First-principles data

[r2SCAN] WNi4Ru (space group Cmmm): elastic constant (C44) = 170 GPa, elastic constant (C55) = 130 GPa, elastic constant (C66) = 168 GPa
[r²SCAN+rVV10] Tl2AuTaS4 (space group Fddd): computed least direct gap = 2.16 eV, computed band gap with spin-orbit coupling = 1.68 eV
[r2SCAN] Sr₃PtZn (space group P2₁/m): elastic constant (C46) = -2.5 GPa
[r²SCAN+rVV10] LiH₂Cl (space group Amm2): hole mass (along a) = 4.4 m_e, hole mass (along c) = 7.6 m_e, hole mass (along b) = 9.7 m_e
[r2SCAN] SrGa₂Si₂O₈ (space group P2₁/c): bulk over shear modulus = 2.16, longitudinal sound speed = 5.72 km/s, transverse sound speed = 3.06 km/s, mean sound speed = 3.42 km/s, Debye temperature = 424 K, minimum lattice thermal conductivity = 1.1 W/(m K)
[r2SCAN] LaAg₃Zn₂ (space group Cmcm): computed band gap = 0.00 eV
[r²SCAN+rVV10] K2BaCdBr6 (space group R3): energy of formation = -1.80 eV per atom
[r2SCAN] ScIrGaAl₄ (space group P4/mmm): electrons per atom (filled shells, Sc 3d) = 2.1, band centre from the Fermi level (filled shells, Sc 3d) = -2.30 eV, electrons per atom (filled shells, Ir 5d) = 8.2, band centre from the Fermi level (filled shells, Ir 5d) = -4.01 eV, electrons per atom (filled shells, Ga 4s) = 1.1, band centre from the Fermi level (filled shells, Ga 4s) = -6.91 eV
[r²SCAN+rVV10] Cs₅Nb₂S₄Br₉ (space group Immm): bulk over shear modulus = 2.17, longitudinal sound speed = 2.47 km/s, transverse sound speed = 1.32 km/s, mean sound speed = 1.48 km/s, Debye temperature = 136 K, minimum lattice thermal conductivity = 0.27 W/(m K)
[r2SCAN] Cs₄CaMg₃F₁₂ (space group R-3m): electrons per atom (filled shells, Cs 5p) = 5.9, band centre from the valence band top (filled shells, Cs 5p) = -4.29 eV, electrons per atom (filled shells, F 2p) = 5.8, band centre from the valence band top (filled shells, F 2p) = -0.97 eV
[r²SCAN+rVV10] C₆H₈FNO₂ (space group P2₁2₁2₁): electrons per atom (filled shells, N 2p) = 3.8, band centre from the valence band top (filled shells, N 2p) = -3.39 eV, electrons per atom (filled shells, F 2p) = 5.3, band centre from the valence band top (filled shells, F 2p) = -4.82 eV
[r2SCAN] BaAgGe₂ (space group Cmcm): field gradient Vzz (Ba) = -1.83 ×10²¹ V/m², field gradient's asymmetry (Ba) = 0.08, quadrupole coupling size (Ba) = 10.4 MHz, highest NQR line (Ba) = 5.22 MHz, field gradient Vzz (Ag) = 3.23 ×10²¹ V/m², field gradient's asymmetry (Ag) = 0.74
[r2SCAN] EuI3O9 (space group P21/c): electrons per atom (filled shells, O 2p) = 4.9, band centre from the valence band top (filled shells, O 2p) = -2.25 eV
[r2SCAN] Y₆GaS₅ (space group C2/m): shear modulus = 56.0 GPa, Young's modulus = 138 GPa, Poisson ratio = 0.23, density = 4.80 g/cm³, hydrostatic bulk modulus = 87.0 GPa, universal anisotropy index = 0.86
[r2SCAN] BaNi₂Al₅ (space group Immm): absorption of a small sphere in water (400 to 700 nm) = 16 μm²/μm³, absorption of a small sphere in water (700 to 1350 nm) = 5.9 μm²/μm³
[r2SCAN] D022-TiGa₃ (space group I4/mmm): colour CIELAB (L*) = 78, colour CIELAB (a*) = -1, colour CIELAB (b*) = -4, colour CIELAB (C*) = 4
[r2SCAN] BaZrGe₂O₇ (space group C2): electrons per atom (filled shells, Ba 5p) = 5.9, band centre from the valence band top (filled shells, Ba 5p) = -9.75 eV, electrons per atom (filled shells, Zr 4d) = 1.7, band centre from the valence band top (filled shells, Zr 4d) = -2.88 eV, electrons per atom (filled shells, Ge 4s) = 0.5, band centre from the valence band top (filled shells, Ge 4s) = -6.88 eV
[r2SCAN] Sc₈RuZn₂ (space group C2/m): mean Bader charge (Sc) = 1.18 e, mean Bader charge (Ru) = -4.03 e, mean Bader charge (Zn) = -2.72 e
[r²SCAN+rVV10] Ba₃La₃YSe₈ (space group R-3m): reflectance (450 nm) = 17 %, reflectance (550 nm) = 12 %, reflectance (633 nm) = 10 %, reflectance (650 nm) = 10 %
[r²SCAN+rVV10] BaTl₂Sb (space group P4mm): nearest neighbours (Tl–Sb) = 3.21 Å, nearest neighbours (Ba–Sb) = 3.52 Å
[HSE06] CsPt₂S₃ (space group R-3m): computed band gap = 2.18 eV
[r2SCAN] ScAu2Al (space group Fm-3m): plasma frequency = 6.38 eV, rms Fermi velocity = 7.61 ×10⁵ m/s, resistivity times mean free path = 10.3 ×10⁻¹⁶ Ω m²
[r²SCAN+rVV10] ordered RaI₁.₅Br₀.₅ (space group C2/m): computed least direct gap = 4.32 eV, computed band gap with spin-orbit coupling = 4.10 eV
[r²SCAN+U] Cu₂AsO₄ (space group P-1): net moment = 0.00 μB per atom
[r²SCAN+U] BaFeF₅ (space group C2/c): volume = 15.1 Å³ per atom [lab value: BaFeF5 (P21/c): volume = 15.30 Å³/atom (diffraction)]
[r2SCAN] La₄Co₂Ag (space group Cmcm): volume = 26.6 Å³ per atom
[r2SCAN] Pt3AuAs8 (space group R-3) (remark: metallic, and in good metals electrons carry most of the heat): bulk over shear modulus = 1.88, longitudinal sound speed = 4.77 km/s, transverse sound speed = 2.66 km/s, mean sound speed = 2.96 km/s, Debye temperature = 333 K, minimum lattice thermal conductivity = 0.80 W/(m K)
[r2SCAN] MgPt₂Zn₂ (space group C2/m): interband ε2 (3 eV) = 11, interband ε2 (5 eV) = 6.8
[r²SCAN+U] RbCoTeO₆ (space group P312): nearest neighbours (Co–O) = 1.86 Å, nearest neighbours (Te–O) = 1.93 Å, nearest neighbours (Rb–O) = 2.88 Å
[r²SCAN+rVV10] Hf₃TeCl₇ (space group Cm): electron mass (at 4° from a) = 1.6 m_e, electron mass (along b) = 2.4 m_e, electron mass (at 4° from the normal to the ab plane) = 5.3 m_e
[r2SCAN] Ag₂RuF₈ (space group C2/m): density = 4.72 g/cm³
[r²SCAN+U] ScPuO₃ (space group Pnma): computed least direct gap = 1.69 eV, computed band gap with spin-orbit coupling = 1.49 eV